Computed values

| crystal | symmetry | experimental value | theory | volume per atom [Å³ per atom] |
|---|---|---|---|---|
| pyrite-type titanium dioxide | Pa-3 | TiO2 (P42/mnm): volume 10.41 Å³/atom (diffraction) | DFT-PBE | 10 |
| CuAgBr2 | P-4m2 | - | PET-MAD-S 1.6+D3(BJ) (machine-learned potential) | 26 |
| CdCl2-type CdBr2 | R-3m | - | DFT (LDA) | 26 |
| hcp nickel | P63/mmc | Ni (Fm-3m): volume 10.94 Å³/atom (diffraction) | DFT-PBE | 11 |
| ZrLi | P4/nmm | - | PET-OMat-S (machine-learned potential) | 22 |
| tetragonal perovskite barium titanate | - | volume 12.81 Å³/atom (298 K, diffraction) | DFT-r2SCAN | 13 |
| SnGe3Si8 | P1 | - | DFT-PBEsol | 22 |
| ZrTiN2 | P4/mmm | - | MACE-MPA-0 (machine-learned potential) | 11 |